r2SCAN gives Mg2GeSiN4 [Pc] (at 5 GPa) (remark: without LO-TO splitting) an ω_max(Γ) of 919 1/cm.

PBE gives ordered Sn0.2Si0.8C [P3m1] a cell parameter a of 3.193 Å, a lattice parameter c of 13.14 Å, a volumetric mass density of 4.166 g/cm^3, an avg. NN distance r_NN of 1.909 Å, a min. Si–1NN distance of 1.855 Å and a first-shell Si bond distance (max.) of 1.945 Å.

rVV10 gives Pd3Bi2Se2 [C2/m] a calculated energy band gap of 0.0 eV. Measurements on it find a band gap of 0 eV (a metal, no gap).

r2SCAN predicts that Sr2MgWO6 (strontium magnesium tungstate) [P4/mbm] has a formation enthalpy of -2.9 eV atom⁻¹.

PBE gives Mg6S5Se [P3m1] (remark: doubtful: it includes the strain energy of another functional's geometry) a formation enthalpy of -1.4 eV atom⁻¹.

PBEsol gives In4PO4I [C2/m] a formation enthalpy of -1.0 eV atom⁻¹.

PBEsol predicts that ScAlN2 [P4/mmm] (-0.8% biaxial strain in the (110) plane) has a calculated energy band gap of 0.5 eV.

rev-vdW-DF2 gives ordered GeS0.5Se0.5 [Pmn2_1] (-1.2% biaxial strain in the (010) plane) a cell volume per atom of 22 Å³ per atom.

LAK predicts that ordered AlSb0.6As0.4 [I-4m2] (remark: doubtful: it includes the strain energy of another functional's geometry) has a formation enthalpy of -0.3 eV atom⁻¹.

LDA gives PtInAl [F-43m] a density of states N(E) averaged over approximately E_F ± 0.2 eV of 0.374 states/eV per atom, an average electron speed at the Fermi level of 11.03 10⁵ m/s, a G_H of 29.87 GPa, a Hill-averaged Young's modulus of 83.30 GPa, an elastic stiffness coefficient c11 of 172.4 GPa and an elastic stiffness coefficient c12 of 111.3 GPa.

PBE predicts that rock-salt barium telluride [Fm-3m] (-1.2% uniaxial strain along [001]) (remark: without LO-TO splitting) has an ω_max(Γ) of 98 1/cm.

PET-OMat-S (machine-learned potential) gives Ga2AlAs3 [Imm2] (+3% biaxial strain in the (001) plane) a frequency of the lowest Γ-point optical mode (negative values denote imaginary frequencies) of 78.27 1/cm.

PBE+D3(BJ) predicts that Hf2ZrS6 [C2/m] (+3% biaxial strain in the (001) plane, other dimensions held) (remark: doubtful) has a conduction-band effective mass of 0.77 mₑ.

PBE predicts that β-iron monoboride has a formation enthalpy of -0.4 eV atom⁻¹. When it is measured, the formation enthalpy is -71.2 kJ/mol (powder, 298 K).

CHGNet 0.3.0 (machine-learned potential) gives t-tellurium (+1% biaxial strain in the (0001) plane) (remark: doubtful: it relaxed to a cell whose proportions differ from the given one's by over 8%) an energy relative to the unstrained structure of 0.167 meV per atom and a mean in-plane stress σ_∥ (positive = tensile) of 0.068 GPa.

HSE06@PBE predicts that SrCdBiF [P4/nmm] has a calculated smallest direct gap of 1.119 eV.